Band gap, by material and method

### LiAlB14 (Imma)
| source | value | notes |
|---|---|---|
| r2SCAN meta-GGA | 1.44 eV | calculated |
| HSE06 hybrid DFT | 1.91 eV | calculated |
| lab | 1.82 eV | orthorhombic, single crystal, 300 K, indirect, optical absorption |

### YbAl3 (Pm-3m)
| source | value | notes |
|---|---|---|
| HSE06 hybrid DFT | 0.00 eV | calculated |
| DFT (PBEsol) | 0.00 eV | calculated |
| r2SCAN meta-GGA | 0.00 eV | calculated |
| lab | 0 eV | a metal, no gap |

### rhombohedral CrBr3
| source | value | notes |
|---|---|---|
| HSE06 hybrid DFT | 2.89 eV | calculated |
| DFT (PBE) | 1.41 eV | calculated |
| DFT (PBEsol) | 1.28 eV | calculated |
| lab | 1.48 eV | optical gap, 1.6 K, photoluminescence |

### C14 Laves phase YRe2
| source | value | notes |
|---|---|---|
| DFT (PBE) | 0.00 eV | calculated |
| AM05 | 0.00 eV | calculated |
| r2SCAN meta-GGA | 0.00 eV | calculated |
| lab | 0 eV | C14, a metal, no gap |

### LaRhSb (Pnma)
| source | value | notes |
|---|---|---|
| r2SCAN meta-GGA | 0.00 eV | calculated |
| r2SCAN+rVV10 | 0.00 eV | calculated |
| DFT (PBE) | 0.00 eV | calculated |
| lab | 0 eV | a metal, no gap |

### Ca4Bi6O13 (Amm2)
| source | value | notes |
|---|---|---|
| HSE06 hybrid DFT | 2.90 eV | calculated |
| DFT (PBEsol) | 1.81 eV | calculated |
| GW (G0W0@r2SCAN) | 3.31 eV | calculated |
| lab | 2.82 eV | powder, diffuse reflectance |

### Li3Bi (Fm-3m)
| source | value | notes |
|---|---|---|
| HSE06+D3 | 0.88 eV | calculated |
| lab | 0.7 eV | thermal gap |

### CsCl-type MnHg (Pm-3m)
| source | value | notes |
|---|---|---|
| DFT (PBE) | 0.00 eV | calculated |
| DFT (PBEsol) | 0.00 eV | calculated |
| DFT-LDA | 0.00 eV | calculated |
| lab | 0 eV | metallic, no gap |